First-principles data

With HSE12s, we obtain for a neutral platinum vacancy (VPt) in trigonal ZrPtS3Se (space group P3m1, no. 156) (supercell size: 24 atoms) a calculated widest band gap in the vicinity of the Fermi level of 0.755 eV and a calculated HOMO-LUMO gap of 0.755 eV.
Measurements on LuVO4 (I41/amd) find a band gap of 3.76 eV (optical absorption). Calculations on scheelite lutetium orthovanadate with DFT-HSE06 yield a calculated widest band gap in the vicinity of the Fermi level of 4.154 eV and a calculated HOMO-LUMO gap of 4.154 eV.
Experimentally, undoped LaSO (Cmce) has a band gap of 2.56 eV (powder, diffuse reflectance). With DFT-HSE06, we obtain for a chlorine substitutional on sulfur (ClS) in orthorhombic LaSO (space group Cmce, no. 64) (12.5% Cl doping) (remark: doubtful: a missing or small moment may come from starting with too little spin, or none) a calculated widest band gap in the vicinity of the Fermi level of 1.714 eV, a calculated HOMO-LUMO gap of 0.000 eV, a net spin magnetic moment per cell of 0.000 Bohr magnetons and a maximum spin magnetic moment on a single atom of 0.000 Bohr magnetons.
With DFT-r2SCAN, we obtain for a phosphorus substitutional on sulfur (PS) (site 1 of 4) in trigonal HgZn5S4Se2 (space group P3m1, no. 156) (site fraction 1/16) a calculated widest band gap in the vicinity of the Fermi level of 1.351 eV and a calculated HOMO-LUMO gap of 0.000 eV.
Calculations on Cu substituting for Ag in AgAs2 (space group P21/c) (1 in 8) with DFT-HSE06 yield a calculated widest band gap in the vicinity of the Fermi level of 0.975 eV and a calculated HOMO-LUMO gap of 0.975 eV.
Calculations on rhombohedral Ga7Te10 (space group R32, no. 155) with Hartree-Fock yield a calculated widest band gap in the vicinity of the Fermi level of 7.085 eV and a calculated HOMO-LUMO gap of 7.085 eV.
In experiments on undoped WO3 (P21/c), the band gap is 2.75 eV. Calculations on an indium substitutional on tungsten (InW) in tetragonal WO3 (tungsten(VI) oxide) (space group P-42_1m, no. 113) (site fraction 1/8) with DFT-HSE06 yield a calculated widest band gap in the vicinity of the Fermi level of 0.835 eV, a net spin magnetic moment per cell of 3 Bohr magnetons and a maximum spin magnetic moment on a single atom of 0.846 Bohr magnetons.
With DFT-HSE06, we obtain for a rubidium substitutional on barium (RbBa) in monoclinic BaSb2P (space group C2/m, no. 12) (site fraction 1/8) a calculated widest band gap in the vicinity of the Fermi level of 0.298 eV and a calculated HOMO-LUMO gap of 0.000 eV.
With DD-PBE0, we obtain for neutral aluminum on the indium site (AlIn) in orthorhombic In2Al5Sb7 (space group Imm2, no. 44) (supercell size: 28 atoms) a calculated widest band gap in the vicinity of the Fermi level of 1.435 eV and a calculated HOMO-LUMO gap of 1.435 eV.
Calculations on a neutral sulfur vacancy (VS) (site 3 of 6) in trigonal MgCdZn4S6 (space group P3m1, no. 156) (supercell size: 36 atoms) with DFT-HSE06 yield a calculated widest band gap in the vicinity of the Fermi level of 2.533 eV and a calculated HOMO-LUMO gap of 2.533 eV.
With B3LYP, we obtain for a neutral magnesium vacancy (VMg) in orthorhombic BaMg2S3 (space group Immm, no. 71) (supercell size: 30 atoms) (remark: doubtful: the moment doesn't fit the electron count, so bands are partly filled on this k-mesh) a calculated widest band gap in the vicinity of the Fermi level of 2.547 eV, a calculated HOMO-LUMO gap of 0.000 eV, a net spin magnetic moment per cell of 1.75 Bohr magnetons and a maximum spin magnetic moment on a single atom of 0.385 Bohr magnetons.
Calculations on neutral scandium on the indium site (ScIn) (site 1 of 2) in trigonal ScIn2N3 (space group P3m1, no. 156) (supercell size: 24 atoms) with DFT-HSE06 yield a calculated widest band gap in the vicinity of the Fermi level of 1.990 eV and a calculated HOMO-LUMO gap of 1.990 eV.
Calculations on an indium substitutional on calcium (InCa) (site 1 of 3) in monoclinic Ca5MgS6 (space group C2/m, no. 12) (20% In doping) with AM05 yield a calculated widest band gap in the vicinity of the Fermi level of 1.357 eV and a calculated HOMO-LUMO gap of 0.000 eV.
Calculations on a gold substitutional on silicon (AuSi) in orthorhombic Si2N2O (disilicon dinitride oxide) (space group Cmc2_1, no. 36) (site fraction 1/16) with HISS yield a calculated widest band gap in the vicinity of the Fermi level of 3.841 eV, a calculated HOMO-LUMO gap of 2.334 eV, a net spin magnetic moment per cell of 1 Bohr magnetons and a maximum spin magnetic moment on a single atom of 0.332 Bohr magnetons.
In the lab, undoped In2O3 (rhombohedral (corundum-type), from the matched diffraction card and hexagonal indexing, R-3c) shows an optical gap of 3.08 eV (powder, UV-visible absorption). Calculations on Se substituting for O in corundum-type In2O3 (space group R-3c) (1 in 24) with HSEsol yield a calculated widest band gap in the vicinity of the Fermi level of 1.678 eV and a calculated HOMO-LUMO gap of 1.678 eV.
Calculations on In substituting for Ge (site 5 of 7) in SnGe7Se8 (space group Pm) (1 in 14) with DFT-HSE06 yield a calculated widest band gap in the vicinity of the Fermi level of 0.887 eV and a calculated HOMO-LUMO gap of 0.000 eV.
Calculations on monazite-type calcium sulfate with DFT-HSE06 yield a calculated widest band gap in the vicinity of the Fermi level of 8.131 eV and a calculated HOMO-LUMO gap of 8.131 eV.
With DFT (LDA), we obtain for a zinc substitutional on gold (ZnAu) in tetragonal Cs3Au2I (space group P4/mmm, no. 123) (12.5% Zn doping) (remark: doubtful) a calculated widest band gap in the vicinity of the Fermi level of 1.222 eV.
With DFT-HSE06, we obtain for a bismuth substitutional on silicon (BiSi) in orthorhombic ordered MgGe0.5Si0.5N2 (space group Pmn2_1, no. 31) (site fraction 1/4) (remark: doubtful) a calculated widest band gap in the vicinity of the Fermi level of 1.221 eV.
In experiments on Ba2BiTaO6 (R-3), the band gap is 3.2 eV (film, 40 nm, optical absorption). Calculations on rhombohedral Ba2BiTaO6 with DD-RSH-CAM yield a calculated widest band gap in the vicinity of the Fermi level of 4.337 eV and a calculated HOMO-LUMO gap of 4.337 eV.
Calculations on a neutral hydrogen interstitial (H_i) in trigonal CsVS2O8 (space group P-3, no. 147) (supercell size: 36 atoms) with PBE0-1/3 (remark: doubtful) yield a calculated widest band gap in the vicinity of the Fermi level of 3.335 eV.
Calculations on FrLuS2 (space group P63/mmc) with DFT-HSE06 yield a calculated widest band gap in the vicinity of the Fermi level of 2.862 eV and a calculated HOMO-LUMO gap of 2.862 eV.
As measured, undoped Sb2Te3 (rhombohedral, R-3m) has a band gap of 0.3 eV. With DFT-HSE06, we obtain for a bismuth substitutional on antimony (BiSb) in tellurantimony (antimony(III) telluride) (site fraction 1/14) a calculated widest band gap in the vicinity of the Fermi level of 0.555 eV and a calculated HOMO-LUMO gap of 0.555 eV.
Calculations on a chlorine substitutional on oxygen (ClO) (next to 2 Nb) in trigonal K3Nb2BiO9 (space group P-3m1, no. 164) (site fraction 1/18) with DFT-PBEsol yield a calculated widest band gap in the vicinity of the Fermi level of 0.965 eV and a calculated HOMO-LUMO gap of 0.000 eV.